Computed values

r2SCAN+D3(BJ) predicts that Cs2SnCl5I (I4mm) has an effective mass of electrons of 0.48 mₑ.

HISS predicts that rhombohedral InGa6P7 (indium gallium phosphide) (R3m) (at 2 GPa) has a calculated E_g (direct) of 2.424 eV.

r²SCAN predicts that cubic silver tetrathiophosphate (Ag3PS4) (P-43m) has an average volume per atom of 22 Å³ per atom. Experimentally, Ag3PS4 (Pmn21) has a volume of 21.32 Å³/atom (diffraction).

r2SCAN0 predicts that tetragonal Zn5In2S8 (zinc indium sulfide) (I-4m2) has a calculated band gap of 3.6 eV. In the lab, Zn5In2S8 (hexagonal) shows a band gap of 2.84 eV.

MACE-MPA-0 (machine-learned potential) predicts that rhombohedral MgHg3S2Te2 (R3m) (+2% biaxial strain in the (0001) plane) has an E_strained − E_unstrained of 6.218 meV atom⁻¹ and a mean in-plane stress (negative in compression) of 1.548 GPa.

PBEsol+D3(BJ)-ATM gives tetragonal Cu2ZnBr4 (copper zinc bromide) (P-42m) (at 4.5 GPa) (remark: without LO-TO splitting) a highest-frequency Γ mode without LO–TO splitting of 244 1/cm.

GFN1-xTB (tight binding) predicts that 2H-niobium disulphide (+1% uniaxial strain along [11-20]) (remark: doubtful: it relaxed to a cell whose proportions differ from the given one's by over 8%) has a DOS within ~0.2 eV of E_F of 1.406 states/eV per atom, an E_strained − E_unstrained of 0.781 meV atom⁻¹ and a σ_uniaxial (tensile > 0) of 1.330 GPa.

MACE-MPA-0+D3(BJ) (machine-learned potential) predicts that La2Se3 (Pnma) has a maximum zone-centre vibrational frequency of the computational cell of 187.4 1/cm.

PET-OMat-S (machine-learned potential) predicts that Sc2SnSe (R-3m) has a formation energy from the elements of -1.1 eV/atom.

DFT-LDA gives ZrTe (P-6m2) (+0.8% biaxial strain in the (10-10) plane) (remark: without LO-TO splitting) a highest-frequency Γ mode without LO–TO splitting of 209 1/cm.

PET-OMat-S (machine-learned potential) gives TiNbMo4 (P-3m1) a C44 of 75.28 GPa, a Poisson's ratio ν_H in the Hill approximation of 0.371, a longitudinal wave speed c_L in a polycrystal of 5.679 km s⁻¹, a transverse acoustic velocity v_T in polycrystalline form of 2.570 km s⁻¹ and a θ_D from the mean sound velocity of 341.3 K.

GGA-PBEsol gives triclinic MgCdSeS (P1) an average volume per atom of 25 Å³ per atom.